Task: estimate the GGA-PBE result for a neutral B vacancy (V_B) (site 1 of 2) in beta-MoB2 (24-atom cell).
Answer: density of states N(E) averaged over approximately E_F ± 0.4 eV 0.360 states/eV per atom

Q: What does GGA-PBE give for the (010) surface of CrNiTe2 [Imm2] (5.7 Å film)?
A: The surface energy γ is 0.77 J m-2.

Task: estimate the GGA-PBE result for a neutral Al vacancy (V_Al) in BAlSb2 [R3m, rhombohedral] (28-atom cell).
Answer: density of states N(E) averaged over approximately E_F ± 0.4 eV 0.203 states/eV per atom

Task: estimate the GGA-PBE result for a (010)-oriented Ga3PSb2 surface [Imm2, orthorhombic] (19.0 Å film).
Answer: CBM depth below vacuum 4.27 eV

Task: estimate the r²SCAN result for ordered Sn0.75Ge0.25O2 [Cmmm, orthorhombic].
Answer: a 6.600 angstrom, b-axis lattice constant 6.629 angstrom and c 6.259 angstrom

Q: What does LDA give for neutral interstitial C (C_i) in MnS [R-3m, rhombohedral] (28-atom cell)?
A: The computed largest E_g near the Fermi energy is 0.313 eV and the computed energy gap between occupied and unoccupied states is 0.313 eV.

Task: estimate the PET-MAD-S 1.6 (machine-learned potential) result for the (001) surface of NaTl [Fd-3m] (11.2 Å film).
Answer: surface energy γ 0.43 J m-2

Q: What does GGA-PBE give for TaN [I41md]?
A: The mean atomic volume is 10.9 Å3/atom.
In experiments on TaN (P6/mmm), the volume is 11.31 Å³/atom (diffraction).

Q: What does GGA-PBE give for a (110)-oriented Mo5As4 surface [I4/m, tetragonal] (6.8 Å film)?
A: The surface energy γ is 1.05 J m-2.

Q: What does GGA-PBEsol give for a 2D form of HfSSe?
A: The IP is 5.71 eV.

Q: What does GGA-PBE give for a (001)-oriented FeSi-type PtGa surface (5.0 Å film) (remark: doubtful)?
A: The density of states N(E) averaged over approximately E_F ± 0.2 eV is 0.493 states/eV per atom.

Q: What does LAK give for IrCuAl4 [I422, tetragonal]?
A: The density of states N(E) averaged over approximately E_F ± 0.4 eV is 0.362 states/eV per atom.

Task: estimate the GGA-PBE result for the (001) surface of α-MoSi2 [I4/mmm] (7.9 Å film).
Answer: surface energy γ 2.28 J m-2

Q: What does GGA-PBE give for Ge substituting for Al in CdInAlO4 [R3m] (1 in 4)?
A: The a is 3.380 angstrom, the c is 27.44 angstrom, the average nearest-neighbor distance at the 5-coordinate dopant site is 1.905 angstrom and the relative change in volume per atom is 1.723 %.

Q: What does GGA-PBE give for rock-salt ScP?
A: The density of states N(E) averaged over approximately E_F ± 0.4 eV is 0.137 states/eV per atom.

Task: estimate the GGA-PBE result for NaLi2Rh3O6 [C2/m] (remark: doubtful).
Answer: harmonic mean of the directional hole effective masses 3.437 m0